## B2 PtSc
PET-OMAD-S (machine-learned potential) results
polycrystalline P-wave velocity: 4.078 km/s
v_t (polycrystal): 1.882 km/s
Debye temperature from elastic constants: 244.0 K
measured: Debye temperature 227 K (CsCl type, calorimetric, extrapolated to 0 K)

## rock salt BrRb (space group Fm-3m, #225)
DFT (PBEsol) results
cell length a: 6.848 Å
mass density: 3.420 g/cm3
average nearest-neighbor distance: 3.424 Å
mean separation ⟨d⟩ between bromine and its 6 closest neighbors: 3.424 Å
measured: a = 6.889 Å (fcc, 298 K), density 3.35 g/cm³ (cubic, 298 K)

## CsCl-type AuLu, +3% biaxial strain in the (001) plane, other dimensions held
CHGNet 0.3.0 (machine-learned potential) results
lowest q = 0 optical phonon frequency ν_opt (minus sign if imaginary): 22.47 1/cm

## 4H-Ge, started as P63/mmc
DFT-LDA results
atomic volume: 22 Å3/atom
measured: Ge (Fd-3m): volume 22.63 Å³/atom (298 K, diffraction)